How well do first-principles methods describe NaPr2IrO6 (P21/c)?

### Volume
| source | value | notes |
|---|---|---|
| DFT (r2SCAN) | 13.14 Å³/atom | calculated |
| experiment | 13.03 Å³/atom | diffraction |